Calculated properties

* GeSb2Se4, sheet, +0.75% biaxial strain in its plane: MS2 (remark: doubtful) conduction band minimum below the vacuum level 4.8 eV
* alpha-Ti: GGA-PBE atomic volume 17 Å³ per atom [measured: volume = 17.64 Å³/atom (diffraction)]
* Li$_2$MgPb (P6$_3$/mmc, #194): GGA-PBE atomic volume 23 Å³ per atom [measured: Li2MgPb (Fm-3m): volume = 19.49 Å³/atom (diffraction)]
* Na2GeO3 (Cmc21), at 10 GPa: LDA electron effective mass 0.42 mₑ
* MnCdTe$_2$ (P$\bar{3}$m1, #164): GGA-PBEsol calculated energy band gap 0.0 eV [measured: MnCdTe2 (alloy, F-43m): band gap = 2.2 eV (293 K, optical absorption edge)]
* ringwoodite (Mg$_2$SiO$_4$): GGA-PBEsol lattice constant a 8.077 Å, density ρ 3.547 g/cm^3, mean distance to the closest neighbouring atom 1.785 Å, shortest O–X distance (X in the first shell) 1.673 Å, longest O–X distance (X = first-shell neighbor) 1.673 Å [measured: a = 8.076 Å (γ (spinel), 300 K, X-ray diffraction), density = 3.55 g/cm³ (γ spinel, 298 K, magnesium end-member)]
* Hg5SSe2Te2 (R3m): Stillinger-Weber (force field) atomic volume 30 Å³ per atom
* Ge3Hf3N8 (P-6), +1% biaxial strain in the (0001) plane: PET-OMat-S (machine-learned potential) atomic volume 15 Å³ per atom
* PtZrSSe$_3$, 2D form, strained +0.75% along both in-plane axes: GGA-PBEsol mean distance to the closest neighbouring atom 2.506 Å, thickness between the outermost atoms 3.289 Å, shortest Zr–X distance (X in the first shell) 2.496 Å, longest Zr–X distance (X = first-shell neighbor) 2.789 Å
* Mg$_2$CrIr$_5$C$_2$ (P4/mbm, #127): GGA-PBE atomic volume 13 Å³ per atom
* WTe$_2$, 2D form: HSE06@PBE calculated energy band gap 1.5 eV
* LaYO3 (P3m1), +3% biaxial strain in the (0001) plane: PET-MAD-S 1.6 (machine-learned potential) (remark: without LO-TO splitting) highest phonon wavenumber at q = 0 (without LO–TO splitting) 486 1/cm